Simulation summary

| crystal | symmetry | system | functional | remark | result | expt. |
|---|---|---|---|---|---|---|
| orthorhombic InAuSb2 | Pmm2, #25 | - | PET-OMAD-S (machine-learned potential) | doubtful: the cells may differ in a second way, such as a distortion that only some of them made, so their differences needn't come from the stated change; without LO-TO splitting | highest zone-center phonon 145 cm⁻¹ | - |
| cubic Y3GaO | Pm-3m, #221 | - | BEEF-vdW | without LO-TO splitting | highest zone-center phonon 415 cm⁻¹ | - |
| orthorhombic CaAg3Al2 | Cmmm, #65 | - | HSE06 | - | formation energy -0.27 eV per atom | - |
| HRhS2 | Pmn21 | - | rVV10 | without LO-TO splitting | highest zone-center phonon 2495 cm⁻¹ | - |
| tetragonal FeGe2 | I4/mcm, #140 | - | HSE06 | - | density of states within about 0.2 eV of the Fermi level 0.249 states/eV per atom; spin polarisation near the Fermi level 31.82 %; largest spin moment on one atom 2.679 μB | ordered moment = 1 μB (for Fe, 4.2 K, approximate) |
| MgCd2HgS4 | Amm2 | - | PBEsol | without LO-TO splitting | highest zone-center phonon 327 cm⁻¹ | - |
| orthorhombic BaInSi2Ge | Imm2, #44 | in the BaInGa2Ge lattice | PBEsol | - | density of states within about 0.2 eV of the Fermi level 0.486 states/eV per atom; Drude plasma energy (mean over directions) 4.286 eV; resistivity times mean free path, ρλ (mean over directions) 16.45 10⁻¹⁶ Ω m² | - |
| MoWF10 | P-1 | - | BEEF-vdW | - | formation energy -2.54 eV per atom | - |
| trigonal TiV2Rh9 | P-3m1, #164 | - | rev-vdW-DF2 | doubtful: it includes the strain energy of another functional's geometry | formation energy -0.48 eV per atom | - |
| n = 2 Ruddlesden–Popper Sr3Ti2O7 | - | - | r2SCAN+D3(BJ) | - | lowest optical phonon at the zone centre (negative if imaginary) 89.15 cm⁻¹; mean electronic relative permittivity 4.905; long-wavelength refractive index (mean over directions) 2.215; birefringence (extraordinary less ordinary index) -0.043 | electronic permittivity = 4.7 (powder, infrared reflectivity fit) |
| monoclinic BaSr2Mg2As4 | C2/m, #12 | - | r²SCAN | - | mean distance from Ba to its 6 nearest neighbours 3.284 Å; mean distance from Sr to its 6 nearest neighbours 3.303 Å | - |
| Na2HgSiSe4 | I-42m | - | HSE06 | - | hole mass (harmonic mean over directions) 1.109 m_e | - |